AM05 gives KLaRu2O6 (P4/mmm) (+1.2% shear strain between [110] and [001]) (remark: doubtful) a largest spin moment on one atom of 0.004 μB.

rSCAN predicts that ordered GaTe<sub>0.5</sub>Se<sub>0.5</sub> (P-6m2) (remark: doubtful: it includes the strain energy of another functional's geometry) has an energy of formation of -0.5 eV/atom.

DFT (PBE) gives GeHfO<sub>4</sub> (Cmmm) a volume of 11 Å³/atom. Measurements on GeHfO4 (I41/a) find a volume of 10.34 Å³/atom (diffraction).

DFT (PBE) gives In<sub>4</sub>Al<sub>2</sub>N<sub>3</sub>P<sub>3</sub> (Cm) (applied [010]–[100] shear of +2.25%) a density of states within about 0.4 eV of the Fermi level of 0.107 states/eV per atom, an energy relative to the unstrained cell of 1.036 meV/atom and a shear stress of 0.761 GPa.